Ag2BaSe2 (space group I4/mmm) by DFT (PBEsol) (remark: without LO-TO splitting) => maximum zone-center phonon frequency (no LO-TO splitting) 166 cm⁻¹
Cu2GeS3 (space group Imm2), +1.2% axial strain in the [001] direction by CHGNet 0.3.0 (machine-learned potential) (remark: without LO-TO splitting) => maximum zone-center phonon frequency (no LO-TO splitting) 290 cm⁻¹
WSeCl4 (space group P-1) by r2SCAN+D3(BJ) (remark: without LO-TO splitting) => maximum zone-center phonon frequency (no LO-TO splitting) 389 cm⁻¹
Sb2Se2Te (space group R-3m), -3% strain along the [11-20] axis, no transverse cell relaxation by rVV10 (remark: without LO-TO splitting) => maximum zone-center phonon frequency (no LO-TO splitting) 185 cm⁻¹
Al4P3Sb (space group P3m1), fixed Ga4P3Sb cell by DFT (r2SCAN) (remark: without LO-TO splitting) => maximum zone-center phonon frequency (no LO-TO splitting) 462 cm⁻¹
Cu3Au-type SnNi3 by PET-OMat-S (machine-learned potential) (remark: without LO-TO splitting) => maximum zone-center phonon frequency (no LO-TO splitting) 251 cm⁻¹
GaAlTe3 (space group R32) by PET-OMAD-S (machine-learned potential) (remark: without LO-TO splitting) => maximum zone-center phonon frequency (no LO-TO splitting) 258 cm⁻¹
M-NbYO4 by DFT (r2SCAN) (remark: without LO-TO splitting) => maximum zone-center phonon frequency (no LO-TO splitting) 810 cm⁻¹; vs observed: highest zone-centre phonon = 815 cm⁻¹ (M fergusonite (monoclinic), powder, Raman-active modes only, Raman spectroscopy)
MgBaO2 (space group P4/nmm) by rigid-ion Morse (force field) (remark: without LO-TO splitting) => maximum zone-center phonon frequency (no LO-TO splitting) 614 cm⁻¹
In2Rh (space group Fm-3m), fixed AuIn2 cell by HISS (remark: without LO-TO splitting) => maximum zone-center phonon frequency (no LO-TO splitting) 113 cm⁻¹
NbRhIr2 (space group P4/mmm), on the lattice of NbRhCo2 by DFT (r2SCAN) (remark: without LO-TO splitting) => maximum zone-center phonon frequency (no LO-TO splitting) 288 cm⁻¹
GaInB2As4 (space group Amm2) by DFT (PBEsol) (remark: without LO-TO splitting) => maximum zone-center phonon frequency (no LO-TO splitting) 589 cm⁻¹
PdB2O4 (space group C2/c) by SevenNet-l3i5 (machine-learned potential) (remark: without LO-TO splitting) => maximum zone-center phonon frequency (no LO-TO splitting) 1033 cm⁻¹
Ga2Ge (space group C2/m) by DFT (PBEsol) (remark: without LO-TO splitting) => maximum zone-center phonon frequency (no LO-TO splitting) 135 cm⁻¹
ScCu2GaO4 (space group P-3m1), at 4 GPa by DFT (PBEsol) (remark: without LO-TO splitting) => maximum zone-center phonon frequency (no LO-TO splitting) 766 cm⁻¹
Nb2PtS4Se2 (space group P3m1) by r2SCAN+D3(BJ) (remark: without LO-TO splitting) => maximum zone-center phonon frequency (no LO-TO splitting) 387 cm⁻¹
Al2LaSi2 (space group P-3m1) by DFT (r2SCAN) (remark: without LO-TO splitting) => maximum zone-center phonon frequency (no LO-TO splitting) 367 cm⁻¹
Hf2Se3Te (space group Cm), at 2 GPa by rVV10 (remark: without LO-TO splitting) => maximum zone-center phonon frequency (no LO-TO splitting) 206 cm⁻¹
dreyerite (VBiO4), +1.6% strain along the [100] axis, no transverse cell relaxation by PBE0 (remark: without LO-TO splitting) => maximum zone-center phonon frequency (no LO-TO splitting) 898 cm⁻¹; vs observed: unstrained VBiO4 (I41/amd): highest zone-centre phonon = 858 cm⁻¹ (Raman)
SrBa2O3 (space group Immm) by BEEF-vdW (remark: without LO-TO splitting) => maximum zone-center phonon frequency (no LO-TO splitting) 315 cm⁻¹
NaSiH (space group P21/m) by DFT (r2SCAN) (remark: without LO-TO splitting) => maximum zone-center phonon frequency (no LO-TO splitting) 1881 cm⁻¹
HfCu2S3 (space group P21/m) by PET-OMat-S (machine-learned potential) (remark: without LO-TO splitting) => maximum zone-center phonon frequency (no LO-TO splitting) 385 cm⁻¹
B6AsP3Sb2 (space group P1) by DFT (PBEsol) (remark: without LO-TO splitting) => maximum zone-center phonon frequency (no LO-TO splitting) 776 cm⁻¹
RuV2Ti (space group F-43m) by DFT (PBEsol) (remark: without LO-TO splitting) => maximum zone-center phonon frequency (no LO-TO splitting) 289 cm⁻¹
AlInP2 (space group R3m), ε_biax = +2% in the (11-20) plane by DFT (r2SCAN) (remark: without LO-TO splitting) => maximum zone-center phonon frequency (no LO-TO splitting) 428 cm⁻¹
In5P2As3 (space group I-4m2) by MACE-MPA-0 (machine-learned potential) (remark: without LO-TO splitting) => maximum zone-center phonon frequency (no LO-TO splitting) 307 cm⁻¹
AlGaB2N4 (space group Amm2), ε_biax = -0.75% in the (001) plane by DFT (PBEsol) (remark: without LO-TO splitting) => maximum zone-center phonon frequency (no LO-TO splitting) 949 cm⁻¹
BiYNa2O4 (space group P2/m), P = 5 GPa by r2SCAN+D3(BJ)-ATM (remark: without LO-TO splitting) => maximum zone-center phonon frequency (no LO-TO splitting) 504 cm⁻¹
Al5Ni (space group C2/m) by EAM (force field) (remark: without LO-TO splitting) => maximum zone-center phonon frequency (no LO-TO splitting) 315 cm⁻¹
Al2CaO4 (space group P21/m), ε_biax = -1.6% in the (001) plane by DFT (PBEsol) (remark: without LO-TO splitting) => maximum zone-center phonon frequency (no LO-TO splitting) 784 cm⁻¹
W2InScO8 (space group P-3m1) by DFT (PBEsol) (remark: without LO-TO splitting) => maximum zone-center phonon frequency (no LO-TO splitting) 996 cm⁻¹
baddeleyite-type NbNO (space group P21/c), +0.5% biaxial strain in the (010) plane by r2SCAN+D3(BJ) (remark: without LO-TO splitting) => maximum zone-center phonon frequency (no LO-TO splitting) 815 cm⁻¹